Calculated properties

We ran QSGW on wurtzite CdSe (space group P63mc) (on the r2SCAN+rVV10 structure) and found that its theoretical minimum direct band gap is 2.33 eV. Measurements on it find a band gap of 1.7 eV (300 K).
We ran r2SCAN-L on L21 AlZrNi2 and found that its unit-cell parameter a is 6.103 Å. In the lab, it shows a = 6.123 Å (Cu2MnAl type).
When cubic BP (on the r2SCAN structure) is calculated with r2SCANh, the theoretical minimum direct band gap is 4.18 eV. Experimentally, BP (F-43m) has a smallest direct gap of 4.25 eV (film, photo- and electroreflectance).
We ran PBEsol on α-V2O5 (space group Pmmn) and found that its average volume per atom is 12.7 Å3/atom. Measurements on it find a volume of 12.80 Å³/atom (292 K, diffraction).
When C (space group Fd-3m, #227) is calculated with revPBE+D3, the highest zone-center phonon frequency with LO-TO splitting is 1314 cm-1. Experimentally, it has a zone-centre LO phonon of 1332.5 cm⁻¹ (diamond, TO and LO equal, Raman).
When russellite WBi2O6 is calculated with r2SCAN+D3, the average volume per atom is 13.5 Å3/atom. Measurements on WBi2O6 (Pca21) find a volume of 13.53 Å³/atom (296 K, diffraction).
When cubic SnTe is calculated with r2SCAN+D3, the bulk modulus B is 46 GPa. In the lab, it shows a bulk modulus of 43.5 GPa (cubic, 300 K).
We ran r2SCAN0 on rock-salt UN and found that its average volume per atom is 15.3 Å3/atom. In the lab, UN (Fm-3m) shows a volume of 14.62 Å³/atom (diffraction).